As4 B2 In3 N1 (Imm2, orthorhombic)
functional: r2SCAN meta-GGA
energy of formation: 0.23 eV per atom

1T-NiTe2 (P-3m1)
functional: HSE12s
calculated band gap: 0.00 eV
observed: band gap = 0 eV (a metal, no gap)

Mg1 Pb1 Sn1 Te3 (Imm2, orthorhombic)
functional: r2SCAN meta-GGA
energy of formation: -0.56 eV per atom

NiCd8 (I4/mmm)
functional: MACE-MPA-0 (machine-learned potential)
energy of formation: 0.05 eV per atom

Hf2Ir2CoNiAl2 (P-4m2), +2% uniaxial strain along [100], other dimensions held
functional: SevenNet-l3i5 (machine-learned potential)
energy relative to the unstrained cell: 0.365 meV/atom
uniaxial stress, positive in tension: 1.952 GPa

Cl6 In2 Pb1 Zn1 (R-3, rhombohedral)
functional: MACE-MPA-0 (machine-learned potential)
elastic constant C44: 7.21 GPa
Poisson's ratio (Hill average): 0.372
longitudinal speed of sound in a polycrystal: 2.856 km/s
transverse speed of sound in a polycrystal: 1.288 km/s
elastic Debye temperature: 139.8 K

rhombohedral AgBiSe₂ (R-3m, rhombohedral), under 3 GPa
functional: HSE06 hybrid DFT
volume: 23.7 Å³ per atom
observed: AgBiSe2 (R-3m) at ambient pressure: volume = 24.77 Å³/atom (diffraction)

Cu1 Ga1 Hg2 Se4 (Fmm2, orthorhombic)
functional: HSE06 hybrid DFT
remark: doubtful: it includes the strain energy of another functional's geometry
energy relative to the I-4 order: 10.70 meV/atom

C26H18N4Ni (Cmc21)
functional: r2SCAN+rVV10
remark: doubtful
hole mass (harmonic mean over directions): 4.143 m_e

Nb4 Ni3 Rh5 (Pm, monoclinic)
functional: DFT (PBEsol)
volume: 14.1 Å³ per atom

Ga1 P1 (R-3m, rhombohedral), strained +3% in shear between [11-20] and [1-100]
functional: DFT (PBEsol)
lowest optical phonon at the zone centre (negative if imaginary): 69.63 cm⁻¹

Sr3Rh7Cu2 (R-3m), at 2.5 GPa
functional: r2SCAN meta-GGA
lattice constant a: 5.343 Å
lattice constant c: 25.38 Å
density: 8.816 g/cm³
mean distance to the nearest neighbour: 2.694 Å

Al4 N3 P1 (R3m, rhombohedral)
functional: DFT (PBEsol)
calculated band gap: 0.00 eV

In1 Nb1 Pt1 (P-62m, hexagonal)
functional: v2-sregTM
calculated band gap: 0.00 eV

alpha-SnSe, -1.5% strain applied along the [001] axis
functional: r2SCANh
calculated band gap: 1.29 eV
observed: unstrained SnSe (orthorhombic GeS type, Pnma): band gap = 0.9 eV

Al1 Au1 S1 Te1 (I2₁2₁2₁, orthorhombic)
functional: DFT (PBEsol)
calculated smallest direct gap: 0.235 eV

ordered BeSn₀.₅Si₀.₅P₂ (I-4, tetragonal)
functional: r2SCAN meta-GGA
energy of formation: -0.36 eV per atom

Cr3 Cs1 K2 Te6 (C2/m, monoclinic), NSP calculation
functional: DFT (PBEsol)
calculated band gap: 0.00 eV

Sc2AsSb (P4/mmm)
functional: HSE03
density of states within about 0.2 eV of the Fermi level: 0.090 states/eV per atom

C3 In1 N6 Sc1 (Cm, monoclinic)
functional: DFT (PBEsol)
onset of strong absorption (10 per μm): 2.588 eV
reflectance at 589 nm: 23.44 %
refractive index at 589 nm: 2.849
extinction coefficient at 589 nm: 0.266
refractive index at 193 nm: 2.023
extinction coefficient at 193 nm: 1.327

C₄H₅NO₄Se (P-1, triclinic), +0.8% strain applied along the [010] axis
functional: MACE-MPA-0+D3(BJ) (machine-learned potential)
remark: doubtful: a label or description may not fit the structure that was computed
energy relative to the unstrained cell: 0.045 meV/atom
uniaxial stress, positive in tension: 0.206 GPa

Ge3 Ru4 Ta1 (I4/mmm, tetragonal)
functional: DFT (PBEsol)
density of states within about 0.2 eV of the Fermi level: 0.750 states/eV per atom

Cu2 Hg1 O4 Si1 (Pmn2₁, orthorhombic), -2.25% strain applied along the [010] axis
functional: optB88-vdW
volume: 12.2 Å³ per atom

gray tin (Sn)
functional: DFT (PBEsol)
density of states within about 0.2 eV of the Fermi level: 0.064 states/eV per atom
shear modulus (Hill average): 22.01 GPa
Young's modulus (Hill average): 56.32 GPa
elastic constant C11: 63.30 GPa
elastic constant C12: 32.14 GPa
elastic constant C44: 27.75 GPa
observed: C11 = 69.1 GPa (α (diamond cubic)), C12 = 29.3 GPa (semiconducting form), C44 = 36.2 GPa (semiconducting form); Sn (I41/amd): shear modulus = 20.8 GPa; Sn (β, I41/amd): Young's modulus = 50 GPa

double perovskite Ba₂YSbO₆ (Fm-3m, cubic), strained +6.75% in shear between [110] and [001]
functional: r2SCAN meta-GGA
calculated band gap: 4.61 eV

Ni2 Pt1 (P-3m1, trigonal), at the lattice parameters of Ir₂Pt
functional: PET-OMat-S (machine-learned potential)
shear modulus (Hill average): 48.29 GPa
Young's modulus (Hill average): 121.1 GPa
elastic constant C11: 184.2 GPa
elastic constant C12: 59.69 GPa
elastic constant C13: 35.25 GPa
elastic constant C33: 127.9 GPa

Hf4 S9 Se1 Sn1 (P3m1, trigonal)
functional: r2SCAN+D3(BJ)
hole mass (harmonic mean over directions): 0.332 m_e

LaNi7O12 (Im-3)
functional: HSE06 hybrid DFT
calculated band gap: 0.00 eV

Sn1 Ta1 W2 (Ama2, orthorhombic)
functional: vdW-DF-cx
remark: doubtful: it includes the strain energy of another functional's geometry
energy of formation: 0.18 eV per atom

Fe1 Ni5 Pd1 (Imm2, orthorhombic)
functional: DFT (PBEsol)
density of states within about 0.2 eV of the Fermi level: 1.299 states/eV per atom
spin polarisation near the Fermi level: -75.06 %
largest spin moment on one atom: 2.784 μB

Al1 Cl6 Y1 (C2, monoclinic), +2% biaxial (001) strain at constant perpendicular cell length
functional: HSE06+BSE
binding energy of the lowest direct exciton: 1.443 eV
energy of the lowest bright exciton: 4.665 eV
refractive index at 589 nm with excitons: 1.872

Ca1 F6 Re1 (R-3, rhombohedral), -0.8% strain applied along the [0001] axis
functional: DFT-LDA
net moment: 0.38 μB per atom